First-principles data

crystal  symmetry  case  method  remark  result  measured
α-NbPd$_{3}$  -  (100) slab, 3.9 Å thick layer  r2SCAN  -  density of states within about 0.2 eV of the Fermi level 1.119 states/eV per atom  -
As1 In3 P2  Cm  -  PBE  -  volume 27.3 Å³ per atom  -
tetragonal diiron arsenide  -  neutral As vacancy (V$_{\mathrm{As}}$), 24-site supercell  PBE  -  mean outward shift of the defect site's first shell of neighbours -0.285 Å; largest shift of a host atom 0.566 Å  -
Sc6AlInN8  P2/m  -  PBE  doubtful  mean electron mass 0.39 electron masses  -
intermetallic Au$_{2}$In$_{3}$Sn  R-3m  -  PBEsol  -  energy of formation -0.24 eV per atom  -
hafnium zirconium sulfide Hf$_{3}$ZrS$_{8}$  P-3m1  -  revPBE  -  hole mass (harmonic mean over directions) 0.664 m_e  -
bcc niobium metal  -  (001) slab, 6.6 Å thick layer  PBEsol  doubtful: it includes the strain energy of another functional's geometry  surface energy 2.84 J/m²  Nb (Im-3m): mean surface energy = 2.1 J/m² (high temperature, near melting point)
zirconium titanium silicide ZrTiSi$_{2}$  Pmc2$_{1}$  (010) slab, 10.3 Å thick layer  PBEsol  -  work function 3.80 eV  -
S3 Te1 Zn4  P-43m  Br incorporated on the Te sublattice (Br$_{\mathrm{Te}}$), substituted fraction x = 1/4  PBE  -  substitution energy 0.39 eV  -
scandium indium nitride Sc$_{4}$InN$_{5}$  C2/m  C incorporated on the N sublattice (C$_{\mathrm{N}}$) (next to 2 In and 4 Sc), substituted fraction x = 1/15  PBE  -  lattice constant a 10.66 Å; lattice constant b 3.231 Å; lattice constant c 7.889 Å; mean distance from the doped site to its 6 nearest neighbours 2.285 Å; change in volume per atom 0.830 %  -
gallium aluminum arsenide Ga$_{2}$Al$_{3}$As$_{5}$  Imm2  (100) slab, 8.1 Å thick layer  LDA  doubtful: it includes the strain energy of another functional's geometry  surface energy 0.85 J/m²  -
C40 tantalum digermanide  -  (0001) slab, 11.2 Å thick layer  PBEsol  -  work function 4.40 eV  -
B20 ruthenium monosilicide  -  neutral Ru vacancy (V$_{\mathrm{Ru}}$), 32-site supercell  HSE06  -  computed widest gap near the Fermi level 0.678 eV; computed gap between filled and empty levels 0.000 eV  undoped RuSi (P213): band gap = 0.31 eV (activated resistivity)
BST50  P4mm  neutral O vacancy (V$_{\mathrm{O}}$) (site 1 of 4), 30-site supercell  PBE  doubtful: the moment doesn't fit the electron count, so bands are partly filled on this k-mesh  net spin moment of the cell 1.423 μB; largest spin moment on one atom 0.155 μB  -
germanium diselenide  Fdd2  (100) slab, 12.7 Å thick layer  revTPSS  -  ionization potential 5.49 eV  -
disilicon dinitride oxide  Cmc2$_{1}$  (110) slab, 18.7 Å thick layer  LDA  -  surface energy 2.11 J/m²  -
sodium lithium iodide NaLi$_{3}$I$_{4}$  Pm-3m  -  PBEsol  -  static permittivity 17.8  -
hafnium molybdenum nitride HfMoN$_{2}$  P-6m2  (11-20) slab, 7.4 Å thick layer  BLYP  doubtful: it includes the strain energy of another functional's geometry  surface energy 0.95 J/m²  -
intermetallic CaZrBi$_{2}$  R-3m  (11-20) slab, 4.3 Å thick layer  PBE  -  computed band gap 0.64 eV  -
In2TeSe  Cm  sheet, 2 layers  rev-vdW-DF2  -  ionization potential 5.49 eV  -
gallium aluminum nitride GaAl$_{2}$N$_{3}$  -  (010) slab, approximately 14 Å thick, {110} in cubic notation, with indium replacing the outermost aluminum  HSE06@PBE  -  computed smallest direct gap 1.273 eV  -
WMoS2Te2  Cm  sheet, 1 layer  vdW-DF-C09  -  computed band gap 1.11 eV  -
Hg5SSe4  R3m  -  PBEsol  -  shear modulus (Hill average) 14.48 GPa; Young's modulus (Hill average) 39.79 GPa; elastic constant C11 77.49 GPa; elastic constant C12 42.55 GPa; elastic constant C13 37.88 GPa; elastic constant C33 83.69 GPa  -
Ge3 N4 O2 Si1  P1  -  PBEsol  -  lattice constant a 5.057 Å; lattice constant b 5.431 Å; lattice constant c 5.437 Å  -